First-principles data

Q: What does r2SCAN+rVV10 give for monoclinic Se4V (C2/c, monoclinic)?
A: The calculated band gap is 1.11 eV.

Q: What does r2SCAN give for LuScCo4Al2 (P4/mmm)?
A: The calculated band gap is 0.00 eV.

Q: What does HSE06 give for trigonal BFS (P3m1, trigonal)?
A: The calculated band gap is 4.96 eV.

Task: estimate the HSE06 result for monoclinic BrClPt (P2_1, monoclinic).
Answer: calculated band gap 2.04 eV

Task: estimate the HSE06 result for LiLaTeF2 (R3m).
Answer: calculated band gap 3.62 eV

Task: estimate the HSE06 result for monoclinic MnSe5Zn4 (Cm, monoclinic).
Answer: calculated band gap 2.53 eV

Task: estimate the GW (G0W0@r2SCAN) result for monoclinic AlB2LuO6 (C2, monoclinic).
Answer: calculated band gap 7.81 eV

Q: What does HSE06 give for triclinic Hg2NiPdS4 (P-1, triclinic)?
A: The calculated band gap is 1.87 eV.

Q: What does HSE06 give for tetragonal CLi5Se2 (I4/m, tetragonal)?
A: The calculated band gap is 4.12 eV.

Q: What does HSE06 give for tetragonal Br4CsIn (I-4, tetragonal)?
A: The calculated band gap is 4.28 eV.

Q: What does HSE06 give for tetragonal InNa3P2 (I-42d, tetragonal)?
A: The calculated band gap is 1.51 eV.
As measured, InNa3P2 (P21/c) has a band gap of 1.37 eV (powder, UV-Vis reflectance).

Q: What does HSE06 give for tetragonal LiO2V (I4_1/a, tetragonal)?
A: The calculated band gap is 2.68 eV.

Q: What does HSE06 give for trigonal Be4CrFe (P-3m1, trigonal)?
A: The calculated band gap is 0.00 eV.

Task: estimate the GW (G0W0@r2SCAN) result for monoclinic As2MgSi (P2_1, monoclinic) (start: r²SCAN).
Answer: calculated band gap 2.09 eV
Experimentally, As2MgSi (I-42d) has a band gap of 1.83 eV.

Q: What does DD-r2SCANH give for B1 FNa?
A: The calculated band gap is 13.00 eV.
In the lab, it shows a band gap of 12.0 eV (rock-salt, approximate).

Task: estimate the HSE06 result for demicheleite-(I) (BiIS) (Pnma, orthorhombic).
Answer: calculated band gap 2.51 eV
In the lab, BiIS (Pnma) shows a band gap of 1.59 eV.